Calculated properties

GaAl3N4 (P-43m), at 16 GPa / PBEsol+D3 / volume 9.9 Å³ per atom
Sr3Co6Ge4P2 (Immm, #71) / DFT-PBE / volume 17.3 Å³ per atom
In2AlAsSb2 (F222), +1.5% biaxial strain in the (001) plane / DFT-PBEsol / lattice constant a 3.125 Å / lattice constant b 7.966 Å / lattice constant c 23.59 Å / density 6.506 g/cm³ / mean distance to the nearest neighbour 2.821 Å / shortest distance from Al to its first shell of neighbours 2.814 Å
Al3P2As (I-4m2, #119) / GFN1-xTB (tight binding) / bulk modulus 69 GPa
HfS2 (P63/mmc, #194) / DFT-PBE / calculated band gap 0.00 eV; vs experiment: HfS2 (1T, CdI2-type, P-3m1): band gap 1.99 eV (300 K, optical absorption)
Cs2Cd2Br3F3 (R-3m, #166) / SevenNet-0 (machine-learned potential) / shear modulus (Hill average) 14.58 GPa / Young's modulus (Hill average) 38.35 GPa / elastic constant C11 58.17 GPa / elastic constant C12 26.87 GPa / elastic constant C13 23.03 GPa / elastic constant C33 51.08 GPa
L12 TiZn3 (Pm-3m), +2% uniaxial strain along [110] / SevenNet-l3i5 (machine-learned potential) / energy relative to the unstrained cell 1.797 meV/atom / uniaxial stress, positive in tension 1.867 GPa
SnGe3Se4, sheet / DFT-PBE (remark: doubtful) / ionization energy 4.42 eV
Sb2Ge3O9, sheet, +1.5% uniaxial strain in its plane, at right angles to a shortest lattice vector, other dimensions held / DFT-PBEsol / energy relative to the unstrained cell 0.369 meV/atom / uniaxial stress, positive in tension 0.296 N/m
ZrNb5 (P2/m, #10), +0.75% uniaxial strain along [010] / DFT-PBE / longest distance from Zr to its first shell of neighbours 3.413 Å / mean transverse strain -0.328 %
KSrHfBiO6 (F-43m), +1.5% biaxial strain in the (111) plane / GLLB-SC (remark: doubtful) / electron effective mass 0.35 electron masses
MnFePd3Ni3 (Pmmm, #47), +0.8% uniaxial strain along [010] / DFT-PBEsol / calculated band gap 0.00 eV
PdCoSi2 (P21/m, #11) / PET-OMat-S (machine-learned potential) / lowest optical phonon at the zone centre (negative if imaginary) 119.2 cm⁻¹
AgYO2 (R-3m, #166) / DFT-PBE / volume 14.6 Å³ per atom
Mg2ZnHgSTe3 (Pmm2), +0.5% biaxial strain in the (001) plane / DFT (LDA) / hole mass (harmonic mean over directions) 0.552 m_e
TaRh2CuAl8 (Cmmm) / MACE-MPA-0 (machine-learned potential) / shear modulus (Hill average) 52.46 GPa / Young's modulus (Hill average) 136.8 GPa